Simulation summary

cubic PdAl2 in No. 225, (311) facet, 3.6 Å thick; DFT-LDA (remark: doubtful); DOS within ~0.2 eV of E_F: 0.685 states/eV per atom
tetragonal WMoGeSi3 in No. 99; PW91; DOS within ~0.2 eV of E_F: 0.121 states/eV per atom
monoclinic HfSnSe2Te2 in No. 6; DFT-LDA; DOS within ~0.2 eV of E_F: 0.269 states/eV per atom
fcc copper; SCAN; DOS within ~0.2 eV of E_F: 0.285 states/eV per atom; mean Fermi speed: 11.43 10⁵ m/s
CuInO2 in R3m, (11-20) surface, 5.1 Å film; PW91; DOS within ~0.2 eV of E_F: 0.464 states/eV per atom
cubic IrRhZnGe in No. 216; PW91; DOS within ~0.2 eV of E_F: 0.454 states/eV per atom; mean Fermi speed: 3.635 10⁵ m/s
Zr2Ag in I4/mmm; r2SCAN meta-GGA; DOS within ~0.2 eV of E_F: 0.536 states/eV per atom; mean Fermi speed: 4.487 10⁵ m/s
orthorhombic PdNiGeSi in No. 25; DFT (PBE); DOS within ~0.2 eV of E_F: 0.314 states/eV per atom; mean Fermi speed: 6.108 10⁵ m/s
hexagonal LiZn3 in No. 194; DFT (PBE); DOS within ~0.2 eV of E_F: 0.262 states/eV per atom
L11 PtCo; DFT (PBEsol); DOS within ~0.2 eV of E_F: 1.097 states/eV per atom; mean Fermi speed: 3.816 10⁵ m/s; spin polarisation of the electronic states near the Fermi level: -65.79 %; largest local spin magnetic moment μ_spin: 1.944 Bohr magnetons; vs experimental value: PtCo (P4/mmm): ordered moment 1.7 μB (powder, for Co, neutron diffraction)
tetragonal copper monoselenide in No. 129, two-dimensional (2D) nanosheet, 4-layer-thick film; PBE+D3(BJ); DOS within ~0.2 eV of E_F: 0.679 states/eV per atom
TaMn in Cmmm, (100) surface, 11.1 Å film; PW91 (remark: doubtful); DOS within ~0.2 eV of E_F: 0.770 states/eV per atom; spin polarisation of the electronic states near the Fermi level: -2.03 %; largest local spin magnetic moment μ_spin: 3.922 Bohr magnetons